Compound & Space group & Case & Functional & Result & expt. \\
\hline
rhombohedral NaAsF$_4$ & R-3m & - & LDA & theoretical direct band gap 4.005 eV & - \\
monoclinic Ga$_3$AlO$_6$ & Cm & (001) in-plane biaxial strain of -1% & LDA & theoretical direct band gap 2.730 eV & Al0.5Ga1.5O3 (alloy, monoclinic beta, C2/m): band gap = 5.15 eV (film, XPS energy loss onset) \\
YSbO4 & I41/amd & - & SCAN & theoretical direct band gap 3.048 eV & - \\
orthorhombic Al$_2$B$_2$N$_3$P & Pmm2 & - & PBE+D3 & theoretical direct band gap 1.366 eV & - \\
trigonal HfSnS$_4$ & P-3m1 & +1.6% [11-20] uniaxial strain & HSE06@PBE & theoretical direct band gap 2.604 eV & - \\
LiAlO2 & Cmmm & - & mBJ & theoretical direct band gap 6.270 eV & - \\
trigonal Ga$_2$AlN$_3$ & P3m1 & (10-10) in-plane biaxial strain of +0.8% & HSE06@PBE & theoretical direct band gap 3.538 eV & Ga2AlN3 (alloy, P63mc): band gap = 4.09 eV (film, photoluminescence peak) \\
orthorhombic GeSi$_7$ & Amm2 & with the lattice vectors of SnSi$_7$ & HSE06 & theoretical direct band gap 1.320 eV & - \\
trigonal Zr$_2$S$_3$Se & P3m1 & with the lattice vectors of Sn$_2$S$_3$Se & PBE+D3(BJ) & theoretical direct band gap 1.058 eV & - \\
hexagonal TiSiC$_2$ & P6$_3$mc & with the lattice vectors of ZrSiC$_2$ & PBE & theoretical direct band gap 1.220 eV & - \\
trigonal Ga$_4$Se$_3$S & P3m1 & - & HSE06 & theoretical direct band gap 1.791 eV & - \\
Na2SeO & P31m & on the lattice of Na2SO & PBE & theoretical direct band gap 1.122 eV & - \\
NiF2 & P42/mnm & on the lattice of MnF2 & HSE03 & theoretical direct band gap 5.464 eV; largest single-site spin moment (m$_{max}$) 1.823 μB & unstrained NiF2 (tetragonal, P42/mnm): ordered moment = 2 μB (for Ni, 23 K) \\
cubic HfS$_2$ & Pa-3 & - & GW (G0W0@PBEsol) & theoretical direct band gap 1.366 eV & - \\
Cu2O & Pn-3m & +0.75% uniaxial strain along [001] & HSEsol & theoretical direct band gap 1.894 eV & unstrained Cu2O (Pn-3m): band gap = 2.0 eV (bulk) \\
rhombohedral perovskite CsGeI$_3$ & - & (11-20) in-plane biaxial strain of +1% & optB86b-vdW & theoretical direct band gap 0.860 eV & unstrained CsGeI3 (R3m): band gap = 1.51 eV (20 K, band-edge photoluminescence peak) \\